Calculated properties

We ran DFT-r2SCAN on Al3 Mn1 Sc3 Si2 (P31m, trigonal) (remark: not the ground state) and found that its cell length a is 6.602 angstrom and its c-axis lattice parameter is 4.042 angstrom.
When silver at the copper position in Heusler HfCu2Al (1 in every 16 substituted) is calculated with DFT-r2SCAN, the cell length a is 6.188 angstrom, the average nearest-neighbor distance at the 8-coordinate dopant site is 2.747 angstrom and the relative change in volume per atom is 1.352 %.
When the (001) surface of Ca3 In2 Mg2 (Immm, orthorhombic) (10.5 Å slab) is calculated with DFT-r2SCAN, the average nearest-neighbour interatomic distance is 3.122 angstrom, the distance between the top and bottom atomic planes of the slab is 8.296 angstrom and the shortest interatomic distance is 2.938 angstrom.
We ran evGW0@r²SCAN on titanium at the scandium position in Al1 O6 Sc1 Y2 (R-3, rhombohedral) (1 in every 4 substituted) and found that its calculated max. energy gap near EF is 3.615 eV and its calculated E_LUMO − E_HOMO is 3.063 eV.
We ran DFT-r2SCAN on a (100) surface slab of Au1 Mo1 V2 (thickness: approx. 9 Å, indexing: ordered cell) (remark: doubtful: the cells may be in different spin or electronic states, so their differences needn't come from the stated change) and found that its electronic DOS in a window of about ±0.2 eV centered on the Fermi energy is 0.874 states/eV per atom.
We ran DFT-r2SCAN on a (10-10) surface slab of Ga6 Rh1 Sr2 (thickness t ≈ 10 Å (ordered-cell indices), Sn substitution at the outermost Ga sites) and found that its vacuum work function is 3.14 eV.
When the (100) surface of Mg1 Se2 Te1 Zn2 (Imm2, orthorhombic) (8.3 Å slab) is calculated with DFT (LDA), the electron affinity is 3.75 eV.
We ran DFT-HSE06 on the (001) surface of calcium carbonate-IIIb (P-1, triclinic) (12.4 Å slab) and found that its ionization energy is 7.05 eV.
We ran HSE12s on a neutral hydrogen interstitial in Hf1 Mg3 Ni4 (P4/mmm, tetragonal) (supercell of 32 atoms) and found that its electronic DOS in a window of about ±0.4 eV centered on the Fermi energy is 0.430 states/eV per atom.
When a neutral aluminum vacancy (next to 11 Al and 1 In) in Al8 In1 (I4/mmm, tetragonal) (Al-rich environment, 27 atoms per supercell) is calculated with vdW-DF2 (remark: doubtful), the defect formation enthalpy ΔHf is -0.35 eV.
We ran DFT-PBEsol on copper at the platinum position in La1 Pt4 Zn1 (F-43m, cubic) (1 in every 16 substituted) and found that its electronic DOS in a window of about ±0.4 eV centered on the Fermi energy is 0.383 states/eV per atom.
In the lab, CoPt (P4/mmm) shows an ordered moment of 1.7 μB (for Co, on a powder). When L10 CoPt (P4/mmm, tetragonal) is calculated with DFT-r2SCAN, the electronic DOS in a window of about ±0.4 eV centered on the Fermi energy is 0.831 states/eV per atom, the spin polarization near EF is -64.21 % and the highest spin moment of any atom is 2.170 μB.